Calculated properties

compound  space group  case  experiment  functional  remark  result
La$_{5}$Y$_{3}$Bi$_{4}$As$_{2}$Te$_{2}$  Cm, No. 8  -  -  HSEsol  -  calculated bandgap energy 0.0 eV
SrGa$_{5}$ (11$\bar{2}$0)  P6/mmm, No. 191  11.4 Å thin film  -  r2SCAN  doubtful  density of electronic states g(E) within roughly 0.2 eV on either side of the Fermi level 0.448 states/eV per atom
Cd$_{3}$S$_{2}$Se (10$\bar{1}$0)  P6$_{3}$mc, No. 186  10.9 Å thin film  -  HLE16  -  calculated lowest direct bandgap 2.304 eV
Ag$_{3}$GaAl$_{2}$  Pmmn, No. 59  -  -  PBEsol  -  density of electronic states g(E) within roughly 0.4 eV on either side of the Fermi level 0.240 states/eV per atom; VRH shear modulus G 35.91 GPa; modulus of elasticity (Hill average) 96.32 GPa; Poisson's ratio (Voigt–Reuss–Hill average) 0.341; longitudinal wave velocity of the polycrystalline aggregate 4.418 km/s; speed of sound (shear waves, polycrystal) 2.169 km/s
Y$_{2}$Fe$_{3}$Al  P6$_{3}$/mmc, No. 194  V$_{Al}^{0}$, 36-atom supercell, elemental reference states  -  r2SCAN  doubtful  defect formation enthalpy ΔH$_{f}$ 2.6 eV
UPt$_{5}$  F$\bar{4}$3m, No. 216  Au$_{Pt}$ (6-fold site), doped with 20% gold  -  r2SCAN  doubtful: the cell isn't fully relaxed  density of electronic states g(E) within roughly 0.4 eV on either side of the Fermi level 1.493 states/eV per atom; DOS spin polarization near E$_{F}$ 79.18 %; total spin magnetic moment of the cell 1.32 μB; max. atomic spin moment m$_{s}$ 1.775 μB
A15 Nb3Pt  Pm-3n  Sr substituting for Nb, 1 in 24  -  HSE06  -  density of electronic states g(E) within roughly 0.4 eV on either side of the Fermi level 0.693 states/eV per atom
Zr$_{2}$MoRh  P4/mmm, No. 123  V$_{Rh}^{0}$, 32-atom supercell, elemental reference states  -  PBEsol  -  defect formation enthalpy ΔH$_{f}$ 2.4 eV
TaNbSi  Fmmm, No. 69  Zr$_{Ta}$, site fraction 1/12  -  r2SCAN  -  lattice parameter a 5.087 Å; b 8.770 Å; c lattice constant 8.754 Å; avg. dopant–NN distance (15 neighbors) 3.054 Å; relative change in volume per atom 0.742 %
B2 NiMn  Pm$\bar{3}$m, No. 221  Cd$_{Mn}$, site fraction 1/16  -  r2SCAN+rVV10  -  density of electronic states g(E) within roughly 0.4 eV on either side of the Fermi level 0.464 states/eV per atom; DOS spin polarization near E$_{F}$ -33.87 %; total spin magnetic moment of the cell 71.86 μB; max. atomic spin moment m$_{s}$ 3.865 μB
Al8P5BiAs2  Pm  -  -  r2SCAN  -  E$_{f}$ -0.6 eV per atom
Cs$_{2}$CrF$_{6}$  Fm$\bar{3}$m, No. 225  -  -  r2SCAN  -  max. atomic spin moment m$_{s}$ 1.783 μB
LaMn$_{4}$Al$_{8}$  I4/mmm, No. 139  -  a = 9.02, c = 5.16 Å (ThMn12 type)  PBEsol  not the ground state  lattice parameter a 8.838 Å; c lattice constant 5.133 Å
SiBiTe$_{3}$  P$\bar{3}$1m, No. 162  sheet, 1 ML  bulk SiBiTe3 (R-3): band gap = 0.25 eV (infrared absorption edge)  HSE06+D3  -  calculated bandgap energy 2.0 eV
Ag2In2S3O  Pm  -  -  evGW0@PBEsol  -  calculated bandgap energy 1.4 eV
Sr3AsSb  Pmmn  -  -  r2SCAN  -  directionally averaged hole effective mass (harmonic mean) 0.927 m0
Au3GaSn  P21/m  -  -  MACE-MPA-0 (machine-learned potential)  -  B$_{0}$ 66 GPa
SrCa4Au2  -  (001) film, about 8 Å thick (on the ordered crystal's own axes), with Mg for the outermost Ca  -  HSE06  -  calculated bandgap energy 0.0 eV
VWCo$_{2}$Ge$_{2}$  Pmn2$_{1}$, No. 31  -  -  SOGGA  doubtful: it includes the strain energy of another functional's geometry  E$_{f}$ -0.3 eV per atom
Na3LiMn2Br4Cl4  Pm  -  -  LDA  doubtful: it includes the strain energy of another functional's geometry  alloy formation enthalpy from the Pmm2 parent compounds Li$_{2}$MnBr$_{2}$Cl$_{2}$ and Na$_{2}$MnBr$_{2}$Cl$_{2}$ 3.926 meV/atom
ZrTi$_{4}$Ir (100)  C2/m, No. 12  16.1 Å thin film  -  HSE03  -  calculated bandgap energy 0.0 eV
BaPt$_{2}$InSn  P$\bar{1}$, No. 2  -  -  PBEsol  -  density of electronic states g(E) within roughly 0.4 eV on either side of the Fermi level 0.550 states/eV per atom
ordered Ga$_{0.4}$Al$_{0.6}$N  Imm2, No. 44  Sn$_{Al}$ (site 2 of 2), site fraction 1/15  Ga0.4Al0.6N (alloy, P63mc): band gap = 5.0 eV (film, 10 K, band-edge photoluminescence peak)  HSE06  -  calculated widest DOS gap near the Fermi level E$_{F}$ 3.829 eV; calculated energy of the lowest unoccupied state relative to the highest occupied state 0.000 eV
PdCu2  I4/mmm  neutral Cu vacancy, 27-atom cell  -  HSE06  -  density of electronic states g(E) within roughly 0.4 eV on either side of the Fermi level 0.192 states/eV per atom